DFT results

| Crystal | Symmetry | System | Theory | Remark | Maximum zone-center phonon frequency (no LO-TO splitting) [1/cm] | experimental value |
|---|---|---|---|---|---|---|
| SnHfS4 | Imma | - | GGA-PBEsol | without LO-TO splitting | 327 | - |
| cubic SrSi2 | - | - | GGA-PBEsol | without LO-TO splitting | 420 | - |
| Hf3SrBa2O9 | P4mm | at the lattice parameters of Ba2SrTi3O9 | GGA-PBE | without LO-TO splitting | 820 | - |
| In2PN | P-4m2 | - | WC | without LO-TO splitting | 426 | - |
| InBPSb | Pmm2 | - | PET-OMAD-S (machine-learned potential) | without LO-TO splitting | 771 | - |
| Co5MgO6 | Cm | - | MACE-MPA-0 (machine-learned potential) | without LO-TO splitting | 490 | - |
| AlGa3As4 | Pmm2 | (100) in-plane biaxial strain of +1% | PET-OMAD-S (machine-learned potential) | without LO-TO splitting | 348 | - |
| Sn5Ge7 | P3 | - | GFN1-xTB (tight binding) | without LO-TO splitting | 248 | - |
| Zr3Si3N8 | C2 | - | MACE-MPA-0 (machine-learned potential) | without LO-TO splitting | 761 | - |
| Cd2SeTe | P-4m2 | - | rev-vdW-DF2 | without LO-TO splitting | 163 | - |
| HgCdBr4 | C2/m | at the lattice parameters of CdHgCl4 | PBE+D3(BJ) | without LO-TO splitting | 173 | - |
| ilmenite TiMgO3 | - | external pressure of 10 GPa | GGA-PBEsol | without LO-TO splitting | 740 | TiMgO3 (R-3) at ambient pressure: highest zone-centre phonon 714 cm⁻¹ (powder, 293 K, Raman spectroscopy) |
| ε-GaTe | - | - | PBE+D4 | without LO-TO splitting | 328 | GaTe (C2/m): highest zone-centre phonon 284 cm⁻¹ (Raman scattering) |
| Y2Sc4AlN7 | R3m | - | PET-OMat-S (machine-learned potential) | without LO-TO splitting | 632 | - |
| Ru2TaTi | P4/mmm | - | PET-OMat-S (machine-learned potential) | without LO-TO splitting | 270 | - |
| AlInO3 | R3c | - | GGA-PBEsol | without LO-TO splitting | 675 | - |